Computed values

Crystal & Symmetry & Case & Functional & Result & experimental value \\
\hline
monoclinic Ge$_{7}$Si$_{5}$ & Cm, #8 & -1.2% equibiaxial strain in (001) & DFT-PBEsol & lattice constant a 12.92 Å; lattice constant b 3.904 Å; lattice constant c 11.21 Å; density 4.209 g/cm³; mean distance to the nearest neighbour 2.373 Å; shortest distance from Ge to its first shell of neighbours 2.384 Å & - \\
trigonal CdGe$_{2}$Br$_{6}$ & P$\bar{3}$m1, #164 & - & rVV10 & lattice constant a 4.054 Å; lattice constant c 18.86 Å; density 4.557 g/cm³; mean distance to the nearest neighbour 2.851 Å & - \\
hexagonal lanthanum scandate & P6$_{3}$/mmc, #194 & [0001] axis strained uniaxially by +3% & DFT-PBEsol & lattice constant a 3.702 Å; lattice constant c 12.59 Å; density 5.152 g/cm³; mean distance to the nearest neighbour 2.140 Å; shortest distance from Sc to its first shell of neighbours 2.053 Å; longest distance from Sc to its first shell of neighbours 2.138 Å & unstrained LaScO3 (perovskite, Pnma): density 5.786 g/cm³ (from unit-cell volume) \\
orthorhombic ordered Mg$_{0.4}$Zn$_{0.6}$O & Imm2, #44 & - & DFT-PBEsol & lattice constant a 3.244 Å; lattice constant b 16.18 Å; lattice constant c 4.516 Å; density 4.552 g/cm³; mean distance to the nearest neighbour 1.970 Å; shortest distance from O to its first shell of neighbours 1.965 Å & - \\
orthorhombic ordered Cd$_{0.8}$Hg$_{0.2}$S & Imm2, #44 & - & DFT-PBEsol & lattice constant a 4.129 Å; lattice constant b 20.63 Å; lattice constant c 5.830 Å; density 5.422 g/cm³; mean distance to the nearest neighbour 2.524 Å; shortest distance from S to its first shell of neighbours 2.520 Å & Cd0.8Hg0.2S (phase not stated): density 5.492 g/cm³ (orthorhombic, X-ray density from lattice parameters) \\
monoclinic rubidium dichromate & C2/c, #15 & [010] axis strained uniaxially by +3% & DFT (LDA) & lattice constant a 12.88 Å; lattice constant b 7.537 Å; lattice constant c 7.425 Å; density 3.565 g/cm³; mean distance to the nearest neighbour 1.834 Å; shortest distance from Rb to its first shell of neighbours 2.770 Å & Rb2Cr2O7 (C2/c): a = 13.33, b = 7.55, c = 7.73 Å (X-ray diffraction, on the paper's own axes); unstrained Rb2Cr2O7 (triclinic, P-1): density 3.125 g/cm³ \\
monoclinic ordered Ge$_{0.5}$Si$_{0.5}$O$_{2}$ & C2, #5 & +0.8% equibiaxial strain in (001) & DFT-PBEsol & lattice constant a 5.025 Å; lattice constant b 8.985 Å; lattice constant c 8.440 Å; density 2.872 g/cm³; mean distance to the nearest neighbour 1.650 Å; shortest distance from Ge to its first shell of neighbours 1.726 Å & - \\
MnFePd3Ni3 & P-4m2 & - & DFT-PBEsol & lattice constant a 3.679 Å; lattice constant c 7.404 Å; density 10.04 g/cm³; mean distance to the nearest neighbour 2.547 Å & - \\
orthorhombic perovskite potassium niobate & - & [100] axis strained uniaxially by -2% & DFT-PBE & lattice constant a 3.904 Å; lattice constant b 5.844 Å; lattice constant c 5.889 Å; density 4.449 g/cm³; mean distance to the nearest neighbour 2.059 Å; shortest distance from O to its first shell of neighbours 1.862 Å & KNbO3 (perovskite, Amm2): a = 4.007 Å (on the paper's own axes); unstrained KNbO3 (Amm2): density 4.59 g/cm³ (298 K) \\
trigonal MgCuZn$_{4}$O$_{6}$ & P3m1, #156 & at a pressure of 2 GPa & DFT-PBE & lattice constant a 3.263 Å; lattice constant c 15.72 Å; density 5.102 g/cm³; mean distance to the nearest neighbour 1.980 Å; shortest distance from Mg to its first shell of neighbours 1.968 Å; longest distance from Mg to its first shell of neighbours 1.992 Å & - \\
monoclinic FeCo$_{2}$NiB$_{4}$ & Pm, #6 & [010] axis strained uniaxially by -1% & DFT-PBEsol & lattice constant a 3.909 Å; lattice constant b 3.017 Å; lattice constant c 5.131 Å; density 7.564 g/cm³; mean distance to the nearest neighbour 1.944 Å; shortest distance from Co to its first shell of neighbours 2.042 Å & - \\
monoclinic GeSi$_{2}$O$_{6}$ & C2, #5 & -0.5% equibiaxial strain in (001) & DFT (r2SCAN) & lattice constant a 8.607 Å; lattice constant b 4.878 Å; lattice constant c 5.505 Å; density 3.230 g/cm³; mean distance to the nearest neighbour 1.630 Å; shortest distance from Si to its first shell of neighbours 1.614 Å & - \\